phoenicochroite (Pb2CrO5) | r²SCAN | formation energy -1.7 eV atom⁻¹ [measured: formation enthalpy -1172 kJ/mol, or -1.518 eV/atom (298.15 K, acid solution calorimetry)]
10^15.4 cm⁻³ Na-doped SnSe from growth at 450 °C and anion share 0.2 | VASP (PBEsol with hybrid band edges) (remark: in holes, at the solubility limit) | log10 doping limit (cm⁻³) 19.48
AlO(OH) in Cmc2_1 | r²SCAN+rVV10 | E_ST (hole) 0.68 eV | self-trapped hole level depth 2.90 eV
GaAsO4 in P-42_1m | r²SCAN | magnetization M 0.0 μB per atom
YBiCl6 in R-3 | r²SCAN+rVV10 | average volume per atom 28 Å3/atom
Nb4WTe2S2 in Cm | r²SCAN+rVV10 | magnetization M 0.0 μB per atom
thallium uranium oxide (Tl4UO5) in I4/m, nitrogen-on-oxygen substitution (NO) | r²SCAN, against HSE06's band edges | donor CTL below the CB minimum 1.92 eV | E_A − E_V of the dopant 0.56 eV | trap depth of the deepest defect level, relative to the nearest band edge 0.56 eV
TlHfSe2 in P-3m1 | r²SCAN+rVV10 | magnetization M 0.0 μB per atom
silicon (dopant: gallium, concentration: 10^17.3 atoms/cm³, growth temperature: 800 °C) | HSE (25% exact exchange in Si, 33% in Ge) defect energies with mass action | log10 hole carrier concentration (cm-3) 17.24
germanium (dopant: gallium, concentration: 10^20.18 atoms/cm³, growth temperature: 600 °C) | HSE (25% exact exchange in Si, 33% in Ge) defect energies with mass action | log10 hole carrier concentration (cm-3) 20.18 | supersaturation expressed as a chemical potential difference -0.170 eV
4H-SiC with aluminum doping of 10^18 cm⁻³ for a growth temperature of 1600 °C and an anion share of 0.8 | VASP (PBEsol with hybrid band edges) | log10 hole carrier concentration (cm-3) 15.89 | acceptor level E_A 0.354 eV | log10 of the compensating charge density in e/cm³ 13.45 | supersaturation expressed as a chemical potential difference -0.959 eV
ScPO4 in Cmcm, spin-unpolarized | r²SCAN | average volume per atom 12 Å3/atom [measured: ScPO4 (I41/amd): volume 10.50 Å³/atom (diffraction)]
copper magnesium oxide (CuMgO2) in C2/m | r²SCAN | density ρ 5.10 g cm⁻³ | atomisation energy per atom 4.64 eV atom⁻¹
radium uranium nitride (RaUN2) in R-3m | r²SCAN | formation energy -1.2 eV atom⁻¹
hafnium tin antimonide (Hf2SnSb3) in P-4m2, (111) surface | r²SCAN+rVV10 | surface energy γ 1.0 J m⁻²
LiPd2Pb intermetallic in Fm-3m, (111) surface | r²SCAN (remark: perhaps lowered by a distortion) | surface energy γ 0.8 J m⁻²
PtZn intermetallic in Pm-3m | PBE | formation energy -0.5 eV atom⁻¹
hexagonal Nb5Ge3 | r²SCAN | formation energy -0.5 eV atom⁻¹
emplectite BiCuS2 | r²SCAN | density ρ 6.35 g cm⁻³ | decomposition energy ΔE_d (compound minus competing phases) -10 meV per atom | atomisation energy per atom 3.38 eV atom⁻¹ [measured: density 6.38 g/cm³ (emplectite, 298 K, specific gravity)]
lanthanum thorium nitride (LaTh3N5) in P3m1 | r²SCAN | formation energy -1.7 eV atom⁻¹
RbBaScSi2O7 in P2_1/m | r²SCAN | average volume per atom 14 Å3/atom
ThAlGeSi in P-3m1 | r²SCAN | density ρ 7.01 g cm⁻³ | decomposition energy ΔE_d (compound minus competing phases) -29 meV per atom | atomisation energy per atom 5.04 eV atom⁻¹ | total density of states (TDOS) at E_F 0.38 per eV per atom
LaPd2In intermetallic in P6_3/mmc | r²SCAN | average volume per atom 22 Å3/atom [measured: volume 21.84 Å³/atom (293 K, diffraction)]
MoS2 with 30% WS2, doped with 10^20.7 cm⁻³ Ta, grown at 800 °C with anion share 0.75 and 10^−4 bar of hydrogen, annealed at 675 °C | Our DFT code (r²SCAN) (remark: hydrogen from H2 or its compound with the anion, whichever gives it the lower chemical potential) | log10 hole carrier concentration (cm-3) 20.70 | acceptor level E_A 0.102 eV | supersaturation expressed as a chemical potential difference 0.0272 eV
equimolar monolayer of CN, fluorine and phosphorus on the silicon (111) surface under a strain of −0.5% | VASP (PBE) | energy change upon grafting -0.333 eV per site | IE 7.36 eV | electron affinity χ 6.84 eV
GdMo2SbO9 in C2/c | r²SCAN | formation energy -2.4 eV atom⁻¹
cubic AlN crystal with 10^16 magnesium atoms per cubic centimeter, grown at 1100 °C and anion share 0.8 in a hydrogen ambient of 10^−1 bar and subsequently heat-treated at 1100 °C | Our DFT code (r²SCAN) (remark: hydrogen from H2 or its compound with the anion, whichever gives it the lower chemical potential) | Fermi energy at room temperature 0.302 eV | supersaturation expressed as a chemical potential difference -0.949 eV
thallium bismuth oxide (TlBiO2) in P2_1/m | r²SCAN+rVV10 | magnetization M 0.0 μB per atom
LiYSn intermetallic in F-43m | PBE | formation energy -0.5 eV atom⁻¹
RhSbF8 in C2/m | r²SCAN+rVV10 | magnetization M 0.0 μB per atom
CaBiO2Br in Cmcm | r²SCAN | magnetization M 0.0 μB per atom
Pd3Tl2S2 in R-3m, (0001) surface | r²SCAN+rVV10 | surface energy γ 0.5 J m⁻²